Calculated properties

Task: estimate the r²SCAN result for orthorhombic GaSi3Ta5 [Pnma, no. 62].
Answer: formation enthalpy -0.49 eV/atom

Task: estimate the r²SCAN result for NiAs-type PtSb [P63/mmc].
Answer: formation enthalpy -0.43 eV/atom
In the lab, it shows a formation enthalpy of -105 kJ/mol (298.15 K, direct synthesis calorimetry).